Calculated properties

| Formula | Space group | Case | Theory | Remark | Result | experiment |
|---|---|---|---|---|---|---|
| Mg3Pt3Al2 | Immm | - | PET-OMat-S (machine-learned potential) | - | formation energy -0.77 eV/atom | - |
| CdHg3S4 | Pc | - | revPBE0 | doubtful: it includes the strain energy of another functional's geometry | E − E(I-42m ordering) -0.098 meV/atom | - |
| Nb2Se3 | P21/m | +1.5% shear, axes [001] and [010] | DFT-r2SCAN | - | calculated E_gap 0.00 eV | unstrained Nb2Se3 (P21/m): band gap = 0 eV (a metal, no gap) |
| Ba5Ga5Sn | P-6m2 | -1.2% (0001) biaxial strain | PET-OMat-S (machine-learned potential) | - | V/N 31.5 A^3/atom | - |
| TaO2 | P21/c | - | DFT (LDA) | - | density of states within about 0.4 eV of the Fermi energy 0.191 states/eV per atom | - |
| Ca2IrNi3P4 | P-4m2 | - | BLYP | - | density of states within about 0.2 eV of the Fermi energy 0.585 states/eV per atom | - |
| GeSSe | Ima2 | constrained to the SiSSe lattice | PBEsol+D3 | doubtful | hole eff. mass (directional harmonic avg.) 1.400 m_e | - |
| CdSnSi2O7 | C2 | - | GW (G0W0 from HSE06) | - | calculated E_gap 5.79 eV | - |
| In4AlP4Sb | Imm2 | at 2 GPa | DFT-r2SCAN | - | median of the energy distribution of optical transitions 4.383 eV | - |
| Mo2Ni | I4/mcm | - | PET-OMat-S (machine-learned potential) | - | formation energy 0.07 eV/atom | - |
| VHf3S4Te4 | P3m1 | - | rVV10 | - | density of states within about 0.4 eV of the Fermi energy 0.417 states/eV per atom; spin polarization near the Fermi level 35.41 %; largest local magnetic moment (spin contribution) 1.384 μ_B | - |
| RuZn4Cd2 | I4/mmm | - | PBEsol+SOC | - | density of states within about 0.2 eV of the Fermi energy 0.418 states/eV per atom | - |
| MnAu9Cu2 | P4/mmm | - | PET-OMat-S (machine-learned potential) | - | elastic stiffness c44 31.17 GPa; isotropic Poisson ratio (VRH) 0.422; vL (polycrystal) 3.162 km s⁻¹; vt (polycrystal) 1.159 km s⁻¹; θD from the mean sound velocity 153.1 K | - |
| In3AlP4 | Cm | - | BLYP+D3 | - | V/N 25.6 A^3/atom | - |
| germanium(IV) fluoride | C2/c | - | r2SCAN+D3(BJ) | doubtful | a 8.943 Å; unit-cell edge length b 4.270 Å; c lattice constant 8.189 Å | - |
| inverse Heusler Mn2CoSi | - | - | OFR2 | doubtful | V/N 10.7 A^3/atom | - |
| C7H5Br2NO2 | P-1 | -3% strain applied along the [001] axis | optB88-vdW | - | calculated E_gap 2.67 eV | - |
| AuNiSn | P-62m | - | TASK | - | density of states within about 0.2 eV of the Fermi energy 0.538 states/eV per atom | - |
| Ti10SeS7 | P1 | constrained to the Pt10SeS7 lattice | HSEsol | - | calculated E_gap 0.00 eV | - |
| Cd4ZnS5 | I-4m2 | - | rSCAN | - | calculated E_gap 1.63 eV | - |
| TiVIr6 | P-6m2 | - | SevenNet-0 (machine-learned potential) | - | V/N 14.4 A^3/atom | - |
| FeRh4In5 | P4/mmm | constrained to the FeCo4In5 lattice | DFT-r2SCAN | doubtful | spin polarization near the Fermi level -12.43 % | - |
| YSc2SiC | P4/mmm | - | DFT-HSE06 | - | lowest optical-branch frequency at the BZ center (negative for an imaginary mode) 47.74 cm-1 | - |
| HfTi3Si2C6 | P3m1 | - | MACE-MPA-0 (machine-learned potential) | without LO-TO splitting | highest phonon wavenumber at q = 0 (without LO–TO splitting) 680 cm-1 | - |